| formula | symmetry | case | experiment | method | remark | result |
|---|---|---|---|---|---|---|
| Zn5S4Se | Imm2 | (100) surface, 7.7 Å film | - | DFT (r2SCAN) | - | EA 3.36 eV |
| indium | - | slab cut parallel to the (001) plane, thickness ~13 Å, Al replacing the outermost In atoms | - | DFT (PBEsol) | - | work function 4.04 eV |
| AgAl5 | P2/m | (001) surface, 20.8 Å film | - | DFT (PBEsol) | doubtful | electronic DOS in a window of about ±0.2 eV centered on the Fermi energy 0.362 states/eV per atom |
| HgCdSTe(11-20) surface | R3m | 4.4 Å thin film | - | DFT (PBEsol) | - | ionisation energy 5.46 eV |
| ordered AlP0.6Sb0.4(11-20) surface | R3m | 4.1 Å thin film | - | optB88-vdW | - | EA 3.60 eV |
| ordered Ge0.5Si0.5O2 | C2221 | - | - | HSE06@PBE | - | theoretical electronic band gap 6.09 eV |
| vacancy-ordered double perovskite rubidium hexachlorostannate | Fm-3m | bismuth substitutional on tin, 1-in-4 replacement | - | DFT (PBEsol) | - | total magnetic moment per cell 0.995 Bohr magnetons; maximum site-projected spin moment 0.129 Bohr magnetons |
| TiZrSr2O6(100) surface | I4/m | 5.6 Å thin film | - | DFT (PBEsol) | - | E_surf 1.01 J/m2 |
| Ga2S2Te | I41md | zinc substitutional on gallium, with 25% zinc | - | PBEsol0 | - | theoretical occupied-unoccupied gap 0.000 eV; total magnetic moment per cell 0.926 Bohr magnetons; maximum site-projected spin moment 0.419 Bohr magnetons |
| Al2CoRh | P4/mmm | - | - | SevenNet-l3i5 (machine-learned potential) | - | B_0 195 GPa |
| WMo2 | Cmmm | (010) surface, 13.3 Å film | - | DFT (PBEsol) | - | work function 4.79 eV |
| Zr2CN(110) surface | P4/mmm | 9.2 Å thin film | - | PET-MAD-S 1.6 (machine-learned potential) | - | E_surf 1.61 J/m2 |
| Zn2MgSeTe2(100) surface | Imm2 | 6.4 Å thin film | - | DFT (PBEsol) | - | EA 3.65 eV |
| NiPd2Co | Pmm2 | - | - | DFT (PBEsol) | - | V/N 12.7 Å^3/atom |
| Mg6O4SeS | P-3m1 | - | - | DFT (LDA) | - | electronic DOS in a window of about ±0.4 eV centered on the Fermi energy 0.052 states/eV per atom |
| wurtzite-derived magnesium germanium nitride(010) surface | - | 10.0 Å thin film | - | PBE0@PBE | - | EA 2.62 eV |
| ordered GaAs0.75P0.25 | P-43m | neutral arsenic vacancy, 32-atom simulation cell | - | DFT (PBEsol) | doubtful | total magnetic moment per cell 0.117 Bohr magnetons; maximum site-projected spin moment 0.008 Bohr magnetons |
| ordered Mg0.75Zn0.25O | P4/mmm | neutral oxygen vacancy (site 3 of 3), (001) biaxial strain ε = +1.6%, 32-atom cell, relative to the pure elements | - | MACE-MPA-0+D3(BJ) (machine-learned potential) | - | E_f 6.15 eV |
| boron nitride | P-6m2 | nanosheet, 1-layer-thick film | - | DFT (LDA) | - | electron band mass 0.92 m₀ |
| tantalum nitride | - | slab cut parallel to the (10-10) plane, thickness ~8 Å, Nb replacing the outermost Ta atoms | - | DFT (PBE) | - | work function 4.02 eV |
| AlGa2InSb4 | Ima2 | - | - | DFT (LDA) | - | In–neighbour distance averaged over the 4 closest atoms 2.760 Å |
| rhombohedral antimony selenide | - | - | Sb2Se3 (R-3m): a = 4.02 Å (film, 15 nm, RHEED) | PBE+D3(BJ) | - | a 4.024 Å; c 28.06 Å |
| NiK2O2 | I4/mmm | phosphorus substitutional on oxygen, -1% biaxial strain in the (001) plane, 1/10 doping | - | PW91 | doubtful: it includes the strain energy of another functional's geometry | substitution energy E_sub 4.29 eV |
| α-rhodium(III) oxide(0001) surface | - | 9.2 Å thin film | bulk Rh2O3 (I, R-3c): band gap = 1.4 eV | DFT (r2SCAN) | - | theoretical electronic band gap 0.70 eV |